Computed values

compound, space group, case, functional, remark, result, experiment
half-Heusler MnIrSb, F-43m, -, revPBE, -, electronic density of states near the Fermi level (within about 0.2 eV) 0.480 states/eV per atom; average v_F 4.318 10⁵ m/s; spin polarization around the Fermi energy 44.66 %; largest local spin magnetic moment μ_spin 3.284 μB, -
SnTiPb2O6, P4mm, -, LDA, -, enthalpy of formation -2.21 eV per atom, -
FeCo2Ni, P4/mmm, +1.2% biaxial strain in the (001) plane, SevenNet-0 (machine-learned potential), -, strain-induced change in total energy 3.418 meV/atom; avg. in-plane stress (+ = tension) 4.071 GPa, -
Sn2SeTe, Cm, on the lattice of Ge2SeTe, r²SCAN, -, average nearest-neighbor distance 2.884 angstrom; mean distance d_avg of the 6 nearest atoms from the Sn site 2.976 angstrom, -
SnZnS2, P4mm, at 1 GPa, rev-vdW-DF2, doubtful, electronic density of states near the Fermi level (within about 0.2 eV) 0.194 states/eV per atom, -
Ti2Nb2MoN5, Cm, +3.6% biaxial strain in the (001) plane, PBEsol, -, calculated band gap 0.00 eV, -
HfZrO4, C2, -, LDA, doubtful: it includes the strain energy of another functional's geometry, enthalpy of formation -3.40 eV per atom, -
zinc-blende CuBr, -, +2% biaxial strain in the (111) plane, PBE, doubtful, avg. in-plane stress (+ = tension) 1.373 GPa, -
NiFeB, Ima2, -1.2% uniaxial strain along [010], LDA, -, electronic density of states near the Fermi level (within about 0.2 eV) 0.782 states/eV per atom; spin polarization around the Fermi energy -39.93 %; largest local spin magnetic moment μ_spin 2.024 μB, -
TaNbC, P3m1, P3m1 order with 17% unlike pairs, PBEsol, -, V/N 13.7 Å³ per atom, -
RuCS, Pmn21, -3.6% biaxial strain in the (100) plane, PET-MAD-S 1.6 (machine-learned potential), -, strain-induced change in total energy 59.80 meV/atom; avg. in-plane stress (+ = tension) -24.93 GPa, -
Ni, Fm-3m, -, r²SCAN, -, electronic density of states near the Fermi level (within about 0.2 eV) 1.383 states/eV per atom; average v_F 3.315 10⁵ m/s; spin polarization around the Fermi energy -79.68 %; largest local spin magnetic moment μ_spin 0.752 μB, "ordered moment 0.6 μB (for Ni, reduced to saturation at 0 K)"
GeSi3C4, Pmm2, -3% biaxial strain in the (001) plane, LDA, -, electronic density of states near the Fermi level (within about 0.2 eV) 0.205 states/eV per atom; strain-induced change in total energy 28.36 meV/atom; avg. in-plane stress (+ = tension) -13.05 GPa, -
Ga2AlInAs2P2, Pm, -, r²SCAN, doubtful: it includes the strain energy of another functional's geometry, enthalpy of formation -0.48 eV per atom, -
AlInYN3, Imm2, -, PET-OMAD-S (machine-learned potential), -, enthalpy of formation -0.87 eV per atom, -
WAsBr, -, "isolated sheet, +0.5% biaxial strain in its plane", r²SCAN, doubtful, ionization potential 6.07 eV, -
HgCdSTe, P4/mmm, on the lattice of PbHgSTe, PBEsol, -, average nearest-neighbor distance 2.916 angstrom; mean distance d_avg of the 6 nearest atoms from the Cd site 2.999 angstrom, -
Li2ClBr, R-3m, +2.25% shear strain between [1-100] and [0001], PBE+D3, -, calculated E_g^dir 4.992 eV, -
Ga2GeSiO7, Cm, -, PBEsol, -, V/N 10.9 Å³ per atom, -
Al4Hf3C6, R-3m, -, PBE, -, electronic density of states near the Fermi level (within about 0.4 eV) 0.141 states/eV per atom, -
3C-Ag, -, -, r²SCAN, doubtful, electronic density of states near the Fermi level (within about 0.2 eV) 0.258 states/eV per atom, -
Zr2TiS6, -, "isolated sheet, +2.4% uniaxial strain in its plane, at right angles to a shortest lattice vector", HSE03, -, calculated E_g^dir 1.296 eV, -
HgZn7S6Se2, Cm, -, r²SCAN, doubtful: it includes the strain energy of another functional's geometry, enthalpy of formation -0.84 eV per atom, -
SbI3, P63, -3.6% uniaxial strain along [11-20], LDA, doubtful, V/N 37.9 Å³ per atom, unstrained SbI3 (R-3): volume 42.20 Å³/atom (diffraction)
MoWTaN3, P-6m2, -, PET-OMAD-S (machine-learned potential), without LO-TO splitting, highest Γ-point phonon frequency 548 cm-1, -
ZnTe, F-43m, -, PBE0@PBE, -, calculated band gap 2.91 eV, band gap 2.26 eV
w-BN, P63mc, +3% biaxial strain in the (0001) plane, PBEsol, -, lowest zone-center optical phonon frequency (negative if imaginary) 464.6 cm-1; mean clamped-ion dielectric constant 4.628, unstrained BN (phase not stated): electronic permittivity 4.5 (optical dielectric constant)
SnAs2Se2Te2, R3m, on the lattice of SnSb2Se2Te2, LDA, -, calculated band gap 0.00 eV, -
NbLi4O4, I4/m, +1% biaxial strain in the (001) plane, PBE, -, electronic density of states near the Fermi level (within about 0.2 eV) 0.030 states/eV per atom, -
sellaite (MgF2), -, -, r²SCAN, -, elastic stiffness c33 215.0 GPa; elastic stiffness c44 58.81 GPa; Poisson's ratio (Voigt–Reuss–Hill average) 0.278; isotropic aggregate V_P 7.594 km s⁻¹; polycrystalline transverse sound velocity 4.209 km s⁻¹; Debye temperature from elastic constants 632.9 K, "C33 204.9 GPa (single crystal, 300 K), C44 55.2 GPa (single crystal, 298 K, ultrasonic pulse), Poisson's ratio 0.269, longitudinal speed of sound 7.41 km/s (rutile, polycrystal, 298 K, ultrasonic pulse), transverse speed of sound 4.14 km/s (rutile, polycrystal), Debye temperature 602 K (rutile type, derived from elastic constants)"
CrN, I4/mmm, -, PBE+D3(BJ), -, V/N 9.3 Å³ per atom, CrN (Fm-3m): volume 8.92 Å³/atom (diffraction)
matlockite-type BiOCl, -, -, r2SCAN+D3(BJ), -, directionally averaged hole effective mass (harmonic mean) 1.075 m_0, -